First-principles data

GGA-PBEsol predicts that Ba3ZrTi2O9 (P4mm) (+1% uniaxial strain along [001], other dimensions held) has an energy relative to the unstrained cell of 0.649 meV/atom and a uniaxial stress, positive in tension of 1.665 GPa.

WC predicts that NbTa3O10 (Amm2) has a mean electron mass of 0.86 m_e.

MACE-MPA-0 (machine-learned potential) predicts that Li4Nb3Ti (Im-3m) (-2% (111) biaxial strain) has a volume of 14 Å³/atom.

PBE0@PBE predicts that rhombohedral double perovskite TaBiBa2O6 (+1.5% (10-10) biaxial strain) has a calculated smallest direct gap of 4.250 eV. In the lab, TaBiBa2O6 (R-3) shows a band gap of 3.2 eV (film, 40 nm, optical absorption).

PET-OMAD-S (machine-learned potential) predicts that InFeNP (Pmm2) (-1.5% biaxial strain in the (001) plane) has an energy relative to the unstrained cell of 4.577 meV/atom and a mean in-plane stress, positive in tension of -2.832 GPa.

GGA-PBEsol gives ZnCdRh4O8 (F-43m) a lattice constant a of 8.641 Å, a density of 7.385 g/cm³ and a mean distance to the nearest neighbour of 2.037 Å.

GGA-PBE predicts that NiFeB2 (Pmn21) (+1.2% (001) biaxial strain) has a calculated band gap of 0.0 eV.

GGA-PBE predicts that Ga2SbAs (P3m1) (+2% (0001) biaxial strain) has a strain normal to the (0001) plane of -0.834 %.